Calculated properties

crystal	symmetry	theory	result	experiment
barium manganese sulfide Ba2MnS3	Pnma	r2SCAN+rVV10	density 4.39 g/cm³; energy above competing phases -14 meV/atom; cohesive energy 4.90 eV/atom	-
La2O2Cl	P4/nmm	r2SCAN+rVV10	formation energy -3.4 eV per atom	-
MnCoNiAl	F-43m	r²SCAN	formation energy -0.5 eV per atom	-
intermetallic Rb5AuSn4	Cm	r²SCAN	formation energy -0.3 eV per atom	-
lutetium copper selenide LuCuSe2	P21/c	r2SCAN+rVV10	calculated band gap 1.3 eV	-
SiO2	P3121	HSE06	calculated least direct gap 7.77 eV	SiO2 (P42/mnm): optical gap = 8.75 eV (single crystal, 290 K, optical absorption threshold)
lead mercury fluoride PbHgF6	R-3	r2SCAN+rVV10	volume 15 Å³ per atom	-
intermetallic Tb2PdTl	Fm-3m	PBE	formation energy -0.5 eV per atom	-
potassium vanadium oxide K2V3O8	P1	r²SCAN	formation energy -2.5 eV per atom	-
cesium yttrium cadmium selenide CsYCdSe3	Cmcm	r2SCAN+rVV10	density 5.09 g/cm³; energy above competing phases -7 meV/atom; cohesive energy 4.04 eV/atom	density = 5.114 g/cm³ (orthorhombic, 153 K, calculated from X-ray cell)
intermetallic Ba4Bi3	I-43d	HSE06	calculated band gap 0.0 eV	-
lanthanum bismuth iron oxide LaBiFe2O6	Imm2	r2SCAN+U	largest atomic moment 3.92 μB; magnetisation 0.00 T; lead of parallel spins over the best other order -228.7 meV per magnetic atom	-
intermetallic RbRhSn3	P63/mmc	r2SCAN+rVV10	magnetic moment 0.0 μB per atom	-
manganese aluminum nitride Mn2AlN4	Fd-3m	r²SCAN	largest atomic moment 2.57 μB; magnetisation 0.87 T; size of the spin polarisation at Fermi level 100 %; lead of parallel spins over the best other order 59 meV per magnetic atom	-
K2HgGeSe4	I-42m	r2SCAN+rVV10	magnetic moment 0.0 μB per atom	-
intermetallic Nb5Ir13Pd2	I4/mmm	r²SCAN	density 17.69 g/cm³; energy above competing phases 36 meV/atom; cohesive energy 7.26 eV/atom; states at Fermi level 0.48 per eV per atom	-